DFT results

AcKSe2 [No. 166]; r2SCAN; V/N 34.7 Å^3/atom
K3F2Cl [No. 164]; PBEsol; V/N 22.1 Å^3/atom
Mg3Ni5PdSb3 [No. 44]; PBEsol; V/N 14.6 Å^3/atom
MgHg2STe2 [P3m1]; r2SCAN; V/N 31.2 Å^3/atom
Ag4O3 [No. 141]; r²SCAN+D3(BJ); V/N 15.9 Å^3/atom
HfPd3 [No. 221]; HSEsol; V/N 15.4 Å^3/atom; vs experimental value: HfPd3 (P63/mmc): volume 15.57 Å³/atom (diffraction)
RbLiNa2SeS [Imm2]; MACE-MPA-0 (machine-learned potential); V/N 27.3 Å^3/atom
GaAlSe3 [No. 9]; r²SCANh+SOC; V/N 25.3 Å^3/atom
AuSbSn [No. 216]; LAK; V/N 28.3 Å^3/atom
LuCuSi [P63/mmc]; PBEsol; V/N 16.9 Å^3/atom; vs experimental value: volume 17.33 Å³/atom (diffraction)
ordered Sr0.5Ca0.5AgGa [No. 164]; MACE-MPA-0 (machine-learned potential); V/N 24.6 Å^3/atom
V10NiPt [No. 2]; MACE-MPA-0 (machine-learned potential); V/N 13.4 Å^3/atom
Pb2SeTe [P4/nmm], +0.8% biaxial strain in the (001) plane; PBEsol; V/N 31.5 Å^3/atom
Al2W5 [R-3m]; OFR2; V/N 15.4 Å^3/atom
cubic Ca2Sn [Fm-3m], +1% uniaxial strain along [001]; PBEsol; V/N 34.9 Å^3/atom
Zr2As [No. 139], -1% uniaxial strain parallel to [001]; PBEsol; V/N 19.0 Å^3/atom
Ga2Al5As4Sb3 [No. 160]; N12; V/N 25.0 Å^3/atom
ScPtNiCu [No. 47]; mBEEF; V/N 13.9 Å^3/atom
Sc3CoPt2 [No. 123]; PET-OMat-S (machine-learned potential); V/N 17.2 Å^3/atom
Mg3SSe2 [No. 71], +2% (001) biaxial strain; LDA; V/N 19.7 Å^3/atom
Si5C3 [Amm2], at 12 GPa; PBEsol; V/N 11.3 Å^3/atom
In4AsBi3 [No. 25]; PBEsol; V/N 35.3 Å^3/atom
Al2Ga2GeAs2Se [No. 5]; optB88-vdW; V/N 24.4 Å^3/atom
Ba2TaO4 [I4/mmm]; r²SCAN+D3(BJ); V/N 15.9 Å^3/atom
AuAl [P213]; r2SCAN; V/N 16.5 Å^3/atom
Al3B3As4Sb2 [P3m1]; SevenNet-l3i5+D3(BJ) (machine-learned potential); V/N 19.1 Å^3/atom
Mo2GaC [No. 187]; r2SCAN; V/N 13.0 Å^3/atom
Au3Cu [No. 123]; r2SCAN; V/N 16.0 Å^3/atom; vs experimental value: Au3Cu (Pm-3m): volume 15.58 Å³/atom (diffraction)
LaZnAl [No. 129]; optB88-vdW; V/N 23.3 Å^3/atom
Cu2GaBSe4 [No. 82]; PBEsol; V/N 18.9 Å^3/atom
Ba3SnS4 [No. 25]; PBEsol; V/N 30.1 Å^3/atom
YAu2Tl [No. 225]; r2SCAN; V/N 21.8 Å^3/atom